DFT results

We ran r2SCAN+U on Ni₃Cd₂O₈ (C2/m) and found that its density ρ is 6.29 g/cm³ and its energy above the convex hull of competing phases is 35 meV atom⁻¹.

We ran HSE06 hybrid DFT on rhombohedral tetraaluminium tricarbide (remark: without LO-TO splitting) and found that its ω_max(Γ) is 891 1/cm. In the lab, Al4C3 (R-3m) shows a highest zone-centre phonon of 864 cm⁻¹ (the highest of six Raman-active modes, at room temperature, by Raman spectroscopy, on a powder).

When Co₂Sc₃Ge₃ (Cmcm) is calculated with DFT (PBEsol), the magnetic moment is 0.00 μ_B/atom.

We ran r2SCAN+rVV10 on a (1 1 2)-oriented surface of YbLiSb (Pnma) and found that its surface formation energy is 0.97 J/m2.